## fluorite-type cobalt disilicide (space group Fm-3m, no. 225)
GFN1-xTB (tight binding) results
remark: without LO-TO splitting
highest Γ-point phonon frequency: 336 cm^-1

## BZrN2Cl (space group I-4m2)
GGA-PBEsol results
static relative permittivity: 18.6

## tetragonal Be3B2O6 (space group P4_2/mnm, no. 136), under uniaxial strain of -3% in the [100] direction, other dimensions fixed
GGA-PBEsol results
⟨d_NN⟩: 1.525 Å
shortest O–neighbor distance in the first coordination shell: 1.451 Å
d_max from O to its first coordination shell: 1.470 Å

## hcp cobalt
PET-OMat-S (machine-learned potential) results
cell volume per atom: 10.8 Å³ per atom
expt.: volume = 11.08 Å³/atom (diffraction)

## rock-salt ScN (space group Fm-3m), -0.8% uniaxial strain along [110]
GGA-PBEsol results
calculated density: 4.423 g/cm³
⟨d_NN⟩: 2.225 Å
shortest N–neighbor distance in the first coordination shell: 2.225 Å
d_max from N to its first coordination shell: 2.236 Å
average transverse strain: 0.155 %
expt.: unstrained ScN (B1, Fm-3m): density = 4.21 g/cm³

## orthorhombic ordered AuGa1.75Al0.25 (space group Amm2, no. 38)
rSCAN results
calculated band gap: 0.00 eV

## cubic indium nitride (space group F-43m, no. 216), under 4.5 GPa pressure
GGA-PBE results
cell volume per atom: 15.6 Å³ per atom
expt.: InN (P63mc) at ambient pressure: volume = 15.39 Å³/atom (diffraction)

## tetragonal PbZrCa2O6 (space group P4/mmm, no. 123)
GGA-PBEsol results
CBM effective mass: 0.32 mₑ

## monoclinic bismuth manganite (space group C2/m, no. 12)
r2SCAN+rVV10 results
max. atomic spin moment m_s: 2.906 Bohr magnetons
expt.: BiMnO3 (monoclinic perovskite, C2): ordered moment = 3.2 μB (for Mn, 20 K, neutron powder diffraction)

## trigonal CdPbI4 (space group P3m1, no. 156)
PBE+D3(BJ) results
heat of formation: -0.89 eV/atom

## rhombohedral lithium niobate (space group R3c, no. 161), ε_[0001] = +0.8%, uniaxial
HSE06@PBE results
calculated band gap: 5.44 eV
expt.: unstrained LiNbO3 (R3c): band gap = 4.0 eV (approximate)

## CsCl-type cobalt aluminide, under 3 GPa pressure
MS2 results
density of states N(E) averaged over approximately E_F ± 0.2 eV: 0.308 states/eV per atom
mean carrier speed at the Fermi energy: 2.772 10⁵ m/s

## cubic LuGe2TaO6 (space group Fm-3m, no. 225)
DFT-LDA results
CBM effective mass: 0.28 mₑ

## cubic Ni2Cr4B (space group Fd-3m, no. 227)
GGA-PBE results
heat of formation: 0.08 eV/atom

## K2PdCl4 (space group P4/mmm)
r²SCAN results
cell volume per atom: 29.1 Å³ per atom
expt.: volume = 28.77 Å³/atom (diffraction)

## triclinic Fe2Mn3O6 (space group P1, no. 1)
r²SCAN results
max. atomic spin moment m_s: 4.450 Bohr magnetons

## tetragonal TiZrHf2O8 (space group P-42m, no. 111), +1.5% (001) biaxial strain, out-of-plane dimension fixed
GGA-PBEsol results
wavenumber of the lowest-lying optical phonon at the Brillouin zone centre (negative if imaginary): 92.25 cm^-1

## Cu3Au-type Pt3Mn
RPBE results
net magnetization: 1.05 μB per atom
expt.: net moment = 1.01 μB/atom (give or take 0.08, on a bulk sample)

## rhombohedral lithium gallium selenide (space group R3m, no. 160), shear strain of +1.2% between the [1-100] and [0001] directions
GGA-PBE results
⟨d_NN⟩: 2.411 Å
shortest Ga–neighbor distance in the first coordination shell: 2.317 Å
d_max from Ga to its first coordination shell: 2.583 Å

## Heusler MnCo2Ti (space group Fm-3m, no. 225)
rSCAN results
remark: doubtful
density of states N(E) averaged over approximately E_F ± 0.2 eV: 0.358 states/eV per atom
mean carrier speed at the Fermi energy: 3.978 10⁵ m/s
degree of spin polarisation around E_F: 78.77 %
max. atomic spin moment m_s: 3.285 Bohr magnetons

## hexagonal diamond (carbon)
rev-vdW-DF2 results
compression modulus: 435 GPa
expt.: C (diamond, Fd-3m): bulk modulus = 442 GPa (ultrasonic measurement)

## cubic ReScSr2O6 (space group Fm-3m, no. 225)
GGA-PBEsol results
cell volume per atom: 12.7 Å³ per atom

## tetragonal SnPbSeTe (space group P4/mmm, no. 123), ε_[100] = +1.5%, uniaxial
PET-MAD-S 1.6 (machine-learned potential) results
ΔE vs. the undeformed cell: 0.844 meV atom⁻¹
tension-positive uniaxial stress: 0.570 GPa

## germanium selenide, freestanding sheet, lattice parameters set to GeS values
HSE06@PBE results
valence band maximum below the vacuum level: 4.42 eV

## ScInN2 (space group R-3m)
GGA-PBE results
remark: doubtful: it includes the strain energy of another functional's geometry
heat of formation: -0.75 eV/atom

## 8H-SiC (space group P63mc), +1.6% biaxial strain in the (0001) plane
GGA-PBE results
hole effective mass (harmonic mean over directions): 0.499 mₑ
⟨σ_∥⟩ (tension positive): 8.626 GPa
expt.: unstrained SiC (phase not stated): hole mass = 1 m_e (mean value)

## B1 lithium bromide
PBEsol0 results
calculated band gap: 6.85 eV
expt.: band gap = 7.9 eV

## monoclinic titanium orthosilicate (space group P2_1, no. 4)
MACE-MPA-0 (machine-learned potential) results
compression modulus: 13 GPa

## ScSnSbTe4, freestanding sheet
GGA-PBE results
⟨d_NN⟩: 3.011 Å
vertical height h between the lowest and highest atoms: 10.86 Å
cell length a: 4.311 Å
mean bond length between the Sc site and its 6 nearest neighbours: 2.984 Å

## tetragonal PtCoSi2 (space group P4mm, no. 99)
DFT-LDA results
remark: doubtful
density of states N(E) averaged over approximately E_F ± 0.2 eV: 0.486 states/eV per atom

## epsilon-Cu3Sn (space group Pmmn)
SevenNet-0 (machine-learned potential) results
cell volume per atom: 14.5 Å³ per atom
expt.: volume = 14.05 Å³/atom (diffraction)

## CrFeCo3Cu3 (space group P-4m2)
DFT-LDA results
remark: doubtful: it includes the strain energy of another functional's geometry
heat of formation: 0.18 eV/atom